{"compound": "PSc", "system": "thin (001)-oriented layer, around 11 Å in thickness", "method": "PBE", "vacuum work function [eV]": 4.33}
{"compound": "FeRu2Si", "space_group": "Fm-3m", "system": "(1 1 0) slab, 8.3 Å thick film", "method": "PBE", "vacuum work function [eV]": 4.74}
{"compound": "TaW2Mo", "space_group": "C2/c", "system": "(001) surface, 4.5 Å film", "method": "PBEsol", "vacuum work function [eV]": 4.65}
{"compound": "NiCu3", "space_group": "C2/m", "system": "(010) surface, 5.0 Å film", "method": "LDA", "vacuum work function [eV]": 4.76}
{"compound": "WMoSi4", "system": "(100) film, about 8 Å thick ({001} on the underlying tetragonal axes)", "method": "SCAN", "remark": "doubtful", "vacuum work function [eV]": 4.69}
{"compound": "AuMg3", "system": "thin (0001)-oriented layer, ~8 Å thick, outermost Mg replaced by Mn", "method": "LDA", "vacuum work function [eV]": 3.96}
{"compound": "hexagonal close-packed Ti", "system": "(10-10) slab, 20.1 Å thick film", "measured": "Ti (hcp, P63/mmc): work function 4.33 eV", "method": "LDA", "vacuum work function [eV]": 3.93}
{"compound": "B2 AlPt", "space_group": "Pm-3m", "system": "(110) surface, 8.7 Å film", "method": "PBEsol", "vacuum work function [eV]": 4.79}
{"compound": "Si6TaW2", "space_group": "Fmmm", "system": "(0 0 1) slab, 20.7 Å thick film", "method": "PBE", "vacuum work function [eV]": 4.40}
{"compound": "CY2 electride", "space_group": "R-3m", "system": "(11-20) slab, 7.1 Å thick film", "measured": "CY2 (R-3m): work function 2.9 eV (polycrystal, photoelectron spectroscopy)", "method": "LDA", "vacuum work function [eV]": 2.95}
{"compound": "AlGe2S5Sb", "space_group": "P3m1", "system": "isolated sheet, 2-layer", "method": "rev-vdW-DF2", "remark": "doubtful", "vacuum work function [eV]": 4.41}
{"compound": "Mo2S3Se", "system": "P substituting for S (site 2 of 3) in a sheet, 8.33% P", "method": "PBEsol", "remark": "doubtful", "vacuum work function [eV]": 5.61}
{"compound": "CoFe2Ni3", "space_group": "C2", "system": "(1 0 0) slab, 8.1 Å thick film", "method": "PBE", "vacuum work function [eV]": 4.89}
{"compound": "BiCuInZr", "space_group": "P4/nmm", "system": "(1 0 0) slab, 4.2 Å thick film", "method": "PBE", "vacuum work function [eV]": 4.36}
{"compound": "Al2Ni", "space_group": "Immm", "system": "(0 0 1) slab, 4.0 Å thick film", "method": "r²SCAN", "vacuum work function [eV]": 4.18}
{"compound": "PtSiZr", "space_group": "Pnma", "system": "(0 0 1) slab, 15.1 Å thick film", "method": "LDA", "vacuum work function [eV]": 3.78}
{"compound": "MnTe2Zn", "system": "thin (10-10)-oriented layer, around 11 Å in thickness", "method": "PW91", "vacuum work function [eV]": 4.85}
{"compound": "NbRu2Ti", "space_group": "P4/mmm", "system": "(1 1 0) slab, 4.3 Å thick film", "method": "PBEsol", "vacuum work function [eV]": 4.40}
{"compound": "C", "space_group": "R-3m", "system": "sheet, 2 layers", "measured": "C (P63/mmc): work function 4.8 eV (film, 7 layers, Kelvin probe force microscopy in ultra-high vacuum)", "method": "PBE+D2", "vacuum work function [eV]": 4.26}
{"compound": "Ni3Pt", "space_group": "C2/c", "system": "(0 0 1) slab, 5.5 Å thick film", "method": "LDA", "vacuum work function [eV]": 5.24}
{"compound": "ordered RuGa0.5Al0.5", "space_group": "P4/mmm", "system": "(1 1 0) slab, 8.4 Å thick film", "method": "WC", "vacuum work function [eV]": 4.74}
{"compound": "ordered NiGe0.5Si0.5", "space_group": "Pmc21", "system": "(0 1 0) slab, 11.5 Å thick film", "method": "RPBE", "vacuum work function [eV]": 3.88}
{"compound": "CN2Ta3", "space_group": "Cm", "system": "(0 1 0) slab, 5.9 Å thick film", "method": "PBEsol", "vacuum work function [eV]": 4.42}
{"compound": "cubic NZr", "system": "(0 0 1) slab, 18.2 Å thick film", "measured": "NZr (Fm-3m): work function 3.9 eV", "method": "LDA", "vacuum work function [eV]": 2.75}